With r²SCAN, we obtain for ordered Cd<sub>0.5</sub>Zn<sub>0.5</sub>S [P-4m2] a LTC in the direction of easiest heat flow at 300 K from the phonon Boltzmann equation at the r2SCAN level of 14.47 W/(m K).
Calculations on Sr<sub>2</sub>SiS<sub>4</sub> [P2<sub>1</sub>] with r2SCANh yield a calculated band gap E<sub>g</sub> of 4.14 eV. In experiments on Sr2SiS4 (P21/m), the optical gap is 4.35 eV (roughly, the onset of absorption, at an unstated temperature, by diffuse reflectance, on a powder).
Calculations on GaZn<sub>2</sub>O<sub>2</sub>N [Cmc2<sub>1</sub>] with an optimally tuned hybrid (PBE-based, with a spin-orbit correction) yield a calculated lowest direct band gap minus fundamental band gap from the optimally tuned hybrid of 0.00 eV.
With r²SCAN, we obtain for Ba<sub>4</sub>Hf<sub>3</sub>O<sub>10</sub> (barium hafnium oxide) [I4/mmm] a bulk modulus B of 143 GPa.
With HSE06, we obtain for MgZnSeS [P3m1] an E<sub>f</sub> of -1.21 eV per atom.
With HSE06 with independent particles, we obtain for YZr4O9 [P1] a HSE06 high-frequency dielectric constant in the independent-particle approximation of 5.55 and a HSE06 absorption coefficient at 193 nm of 16.18 per μm.
With r2SCAN+rVV10, we obtain for NaTaN<sub>2</sub> (sodium tantalum nitride) [Fd-3m] an E<sub>f</sub> of -1.10 eV per atom.
With r²SCAN, we obtain for Mn<sub>2</sub>Co<sub>4</sub>GaGe (manganese cobalt gallium germanide) [R-3m] a volumetric mass density of 8.85 g/cm3, an energy relative to competing phases of -6 meV atom⁻¹, an energy of cohesion of 4.27 eV per atom and a density of states at the Fermi energy of 0.44 per eV per atom.
With G0W0@HSE06 with spin-orbit coupling, we obtain for Mg<sub>2</sub>CdTe<sub>3</sub> (magnesium cadmium telluride) [I-4m2] an E<sub>inv</sub> (G0W0, negative for inverted bands) of 3.04 eV and a G0W0 class margin of 3.04 eV.
Calculations on RbBiO<sub>2</sub> (rubidium bismuth oxide) [C2/c] with r2SCAN+rVV10 yield a bulk modulus B of 32 GPa.
With r2SCAN, from the Fermi surface, we obtain for V<sub>3</sub>N<sub>2</sub> (vanadium nitride) [R-3c] a ⟨ħω_p⟩ of 3.41 eV.
With r²SCAN, we obtain for ordered ZnTe<sub>0.25</sub>Se<sub>0.75</sub> [P-43m] an E<sub>f</sub> of -0.76 eV per atom.
With r²SCAN, we obtain for Ca<sub>3</sub>LaSi<sub>8</sub> (calcium lanthanum silicide) [P-4m2] a volumetric mass density of 3.20 g/cm3, an energy relative to competing phases of 10 meV atom⁻¹, an energy of cohesion of 4.45 eV per atom and a density of states at the Fermi energy of 0.27 per eV per atom.
Calculations on Ti<sub>2</sub>VO<sub>4</sub> (titanium vanadium oxide) [Fdd2] (temperature: 300) with Boltzmann equation in the hybrid HSE06 (remark: without scattering by spins) yield an average κ<sub>L</sub> at 300 K (HSE06, BTE) of 9.91 W/(m K), a HSE06 Boltzmann-transport lattice thermal conductivity κ<sub>l</sub> along the poorest-conducting direction at 300 K of 7.83 W/(m K) and a HSE06 Boltzmann-transport lattice thermal conductivity anisotropy (highest/lowest direction) at 300 K of 1.61.
Calculations on Mg<sub>9</sub>V<sub>10</sub>O<sub>24</sub> (magnesium vanadium oxide) [P-1] with r2SCAN+U yield a bulk modulus B of 171 GPa.
With r²SCAN, we obtain for rubidium difluorophosphate [Pnma] a net magnetization of 0.00 Bohr magnetons per atom.
With r2SCANh, we obtain for ordered AlSb<sub>0.125</sub>As<sub>0.875</sub> [F-43m] a calculated band gap E<sub>g</sub> of 1.81 eV.
With rev-vdW-DF2, we obtain for AgCuAl2S4 [I-42m] a net magnetization of 0.00 Bohr magnetons per atom.
Calculations on the Ru-Zn compound RuZn<sub>6</sub> [Fm-3m] with r2SCAN with the coupling to phonons yield an electronic specific heat coefficient γ calculated with r2SCAN of 9.57 mJ/(mol K²).
Calculations on CaZr3O [Cmcm] with r²SCAN yield a net magnetization of 0.00 Bohr magnetons per atom.
Calculations on Nb<sub>4</sub>CrSi<sub>3</sub> (niobium chromium silicide) [I4/mcm] with PBEsol yield a shear elastic modulus of 114 GPa and a Young's modulus E of 290 GPa.
Calculations on calcium nickel nitride [P4<sub>2</sub>/mmc] (double counting: fixed, bands: r2scan, kelvin: 600, wavelength: 633) with r2SCAN+DMFT at 600 K with no U on the anions and a fixed double counting, paramagnetic, from the conductivity under 0.5 eV yield a DMFT plasma frequency from the optical conductivity below 0.5 eV of 3.72 eV.
With G0W0@r2SCAN, we obtain for RuMo<sub>2</sub>Se<sub>4</sub> (ruthenium molybdenum selenide) [P-1] an electron energy at the onset of rapid impact ionization from G0W0 of 3.2 eV, a calculated G0W0 band gap used for the impact ionization rates of 0.98 eV, a hole energy at the onset of rapid impact ionization from G₀W₀ of 3.3 eV and an electron lifetime τ(E<sub>c</sub> + 15 eV) from G_0W_0 of 0.56 fs. Measurements on RuMo2Se4 (Chevrel phase, R-3) find a band gap of 1.3 eV.
With r²SCAN, we obtain for Ba<sub>5</sub>SbI<sub>4</sub>(110) surface [I4/m] a work function Φ of 1.79 eV.
With r2SCAN+rVV10, we obtain for CdPbAg<sub>2</sub>Te<sub>3</sub>S(111) surface [Cm] a surface energy γ of 0.38 J/m².
Calculations on Lu2TiO5 [Cmcm] with r²SCAN yield an E<sub>f</sub> of -3.63 eV per atom.
Calculations on Sr2CaUO6 [P21/c] with r²SCAN yield a volumetric mass density of 5.98 g/cm3, an energy relative to competing phases of -18 meV atom⁻¹ and an energy of cohesion of 6.21 eV per atom.
Calculations on the Yb-Au compound YbAu<sub>2</sub> [I4/mmm] with r²SCAN yield a bulk modulus B of 87 GPa.
With r²SCAN, we obtain for Sc2SnO5 [Amm2] a net magnetization of 0.00 Bohr magnetons per atom.
With G0W0@r2SCAN (with r2SCAN's spin-orbit coupling added), we obtain for CsTeSe<sub>3</sub> [P2<sub>1</sub>/c] a minimum vertical band gap from one-shot GW with spin-orbit coupling of 1.68 eV and a calculated E<sub>g</sub>,dir − E<sub>g</sub> (G0W0+SOC) of 0.18 eV.
With PBEsol, we obtain for the V-Mo compound V<sub>6</sub>Mo [R-3] a phonon contribution to the resistivity at T = 300 K along the best-conducting axis of 25.66 micro-ohm cm, a resistivity anisotropy ρ<sub>max</sub>/ρ<sub>min</sub> of 1.06, a ρ<sub>ph</sub>(77 K) from Ziman's resistivity formula of 3.02 micro-ohm cm, a phonon-limited (1/ρ)(dρ/dT) at T = 300 K of 0.380 % per K, a Drude transport lifetime τ<sub>tr</sub> at T = 300 K of 5.0 fs and a DFT-PBEsol intraband plasma frequency of 6.11 eV.
Calculations on the Er-Cd-Ga compound ErCdGa [P-62m] with r²SCAN yield a width of the energy window where the principal components of Re ε differ in sign of 0.00 eV, a chroma of 3, a L* colour parameter of 79, an a* value of 1, a CIELAB yellow-blue coordinate b* of -3 and a smallest principal value of ħω_p of 1.30 eV.